DFT results

AuAgTe4 (space group P2/c) / PBEsol / lattice constant a: 8.842 Å / lattice constant b: 4.356 Å / lattice constant c: 10.09 Å; vs lab value: b = 4.478 Å (X-ray structure refinement, on the paper's own axes)
Fr2CdSe2 (space group Ibam), Al substituting for Cd, 1 in 6 / r2SCAN / lattice constant a: 7.820 Å / lattice constant b: 14.88 Å / lattice constant c: 7.077 Å / mean distance from the doped site to its 4 nearest neighbours: 2.434 Å / change in volume per atom: 1.133 %
B2 cobalt monoaluminide (space group Pm-3m, cubic), W on the Al site, 1 out of 16 / r2SCAN / lattice constant a: 2.845 Å / mean distance from the doped site to its 8 nearest neighbours: 2.447 Å / change in volume per atom: 2.304 %
A15 V3Al, Ru on the Al site, 1 out of 8 / r2SCAN / lattice constant a: 4.776 Å / mean distance from the doped site to its 12 nearest neighbours: 2.655 Å / change in volume per atom: -0.675 %
Ba2SrSn2Sb4 (space group C2/m, monoclinic) / r2SCAN / lattice constant a: 16.84 Å / lattice constant b: 5.261 Å / lattice constant c: 7.722 Å
AgZn4 (space group I4/m, tetragonal) / r2SCAN / lattice constant a: 6.154 Å / lattice constant c: 3.871 Å / density: 8.367 g/cm³ / mean distance to the nearest neighbour: 2.696 Å / shortest distance between two atoms: 2.681 Å
HfPt4S4Se6 (space group Cm, monoclinic), Te on the Se site (site 3 of 6), 1 out of 12 / r2SCAN+D3(BJ) / lattice constant a: 31.07 Å / lattice constant b: 3.660 Å / lattice constant c: 5.742 Å / mean distance from the doped site to its 3 nearest neighbours: 2.628 Å / change in volume per atom: 0.978 %
CaPd7 (space group Fm-3m, cubic) / r2SCAN / lattice constant a: 7.964 Å
AmSb (space group R-3m), Pb substituting for Sb, 1 in 14 / PBEsol / lattice constant a: 4.404 Å / lattice constant c: 10.81 Å / mean distance from the doped site to its 6 nearest neighbours: 3.192 Å / change in volume per atom: 0.573 %
LaSb5O12 (space group R-3m, rhombohedral), Sm on the La site, 1 out of 4 / PBEsol / lattice constant a: 7.304 Å / lattice constant c: 16.39 Å / mean distance from the doped site to its 12 nearest neighbours: 2.646 Å / change in volume per atom: -0.625 %
Li3AlGa2O6 (space group Cm) / HSE06 / lattice constant a: 5.321 Å / lattice constant b: 9.216 Å / lattice constant c: 5.465 Å / density: 3.711 g/cm³ / mean distance to the nearest neighbour: 1.791 Å / β of the conventional cell: 108.9 °
Ti8C5 (space group R-3m, rhombohedral), Ir on the Ti site (3-fold site), 1 out of 16 / r2SCAN / lattice constant a: 6.093 Å / lattice constant c: 14.75 Å / mean distance from the doped site to its 3 nearest neighbours: 2.136 Å / change in volume per atom: -1.617 %
La4LuScO9 (space group Cm), N substituting for O (site 1 of 9), 1 in 18 / HSE06 / lattice constant a: 19.01 Å / lattice constant b: 3.951 Å / lattice constant c: 6.443 Å / mean distance from the doped site to its nearest neighbour: 2.349 Å / change in volume per atom: 0.794 %
Rh5PdSe8 (space group F222, orthorhombic) / PBEsol / lattice constant a: 10.21 Å / lattice constant b: 10.25 Å / lattice constant c: 10.32 Å
PdTe2 (palladium ditelluride) (space group P-3m1, trigonal) / r2SCAN / lattice constant a: 4.067 Å / lattice constant c: 5.254 Å; vs lab value: a = 4.037, c = 5.126 Å (Cd(OH)2 type, 293 K, X-ray powder diffraction)
Bi8Se3 (space group C2/m), P substituting for Se (6-fold site), 1 in 9 / r2SCAN+D3(BJ) / lattice constant a: 7.520 Å / lattice constant b: 4.314 Å / lattice constant c: 21.88 Å / mean distance from the doped site to its 6 nearest neighbours: 2.949 Å / change in volume per atom: -0.696 %